DFT results

| Crystal | Symmetry | System | Functional | Remark | Calculated band gap [eV] | measured |
|---|---|---|---|---|---|---|
| tausonite (SrTiO₃) | - | (111) biaxial strain, ε = -0.75% | PBE0 | - | 4.07 | unstrained SrTiO3 (cubic perovskite, Pm-3m): band gap = 3.25 eV |
| ordered ZnSe₀.₅Te₀.₅ | - | 2D form | HSE06 | - | 0.00 | - |
| SnSi₂O₆ | C2 | - | PBE0@PBE | - | 5.83 | - |
| Cd₂SbBr | P3m1 | cell parameters taken from Cd₂AsBr | PBEsol | - | 0.00 | - |
| Sr3V2O8 | R-3m | -1.2% uniaxial strain along [0001] | HSE06 | - | 5.24 | unstrained Sr3V2O8 (R-3m): band gap = 3.45 eV (powder, 295 K, UV-visible diffuse reflectance) |
| K₂MnF₄ | I4/mmm | - | HSE06 | - | 4.76 | - |
| cooperite (PtS) | - | (001) biaxial strain, ε = -2% | HSE06@PBE | - | 1.43 | PtS (tetragonal, B17, P42/mmc): band gap = 0.64 eV (polycrystal, thermal gap, p-type) |
| ordered InP₀.₄As₀.₆ | R3m | - | r2SCAN | - | 0.35 | InP0.4As0.6 (alloy, F-43m): band gap = 0.79 eV (film, 77 K, photoluminescence) |
| hexagonal La₂O₃ | - | - | PBE | - | 3.86 | band gap = 5.5 eV (optical edge) |
| ordered Mn₂Ga₀.₅Al₀.₅P₂ | C2/m | - | PBE | - | 0.00 | - |
| high quartz (SiO₂) | - | (101̄0) biaxial strain, ε = +3% | GW (G₀W₀@PBE) | - | 8.39 | unstrained SiO2 (phase not stated): band gap = 8.95 eV |
| TiSiC2 | P63mc | - | PBE | - | 1.02 | - |
| Ag2PdSnO4 | I-4m2 | - | PBEsol | - | 0.00 | - |
| SrCu₂Sb₂ | P4/nmm | (001) biaxial strain, ε = -0.5% | PBEsol | - | 0.00 | unstrained SrCu2Sb2 (P4/nmm): band gap = 0 eV (a metal, no gap) |
| RuW₇ | Im3̄m | - | LDA | - | 0.00 | - |
| ordered Mn₃Si₀.₅Sn₀.₅C | P4/mmm | (001) biaxial strain, ε = +2.4% | r2SCAN | - | 0.00 | - |
| In₂Ge₂O₇ | Fd3̄m | - | PBE | - | 1.39 | In2Ge2O7 (C2/m): band gap = 4.43 eV |
| Zn2NBr | - | sheet, -1% biaxial strain in its plane | PBE | - | 0.59 | - |
| Ag2Ga2SSe3 | P3m1 | - | PBE+D3(BJ) | - | 0.00 | - |
| NaMnH3 | Pm-3m | +0.75% biaxial strain in the (111) plane | PBE | not the ground state | 0.37 | - |
| cubic HfO₂ | - | - | PBE | - | 3.82 | HfO2 (monoclinic, P21/c): band gap = 5.8 eV |
| InAlB2N4 | Pm | +2% biaxial strain in the (010) plane | optB88-vdW | - | 0.51 | - |
| Cd₃BiNAs₂ | P6̄m2 | external pressure of 6 GPa | PBE | - | 0.00 | - |
| Bi2RuFeO6 | C2/m | at 3 GPa | HSE03 | - | 0.00 | - |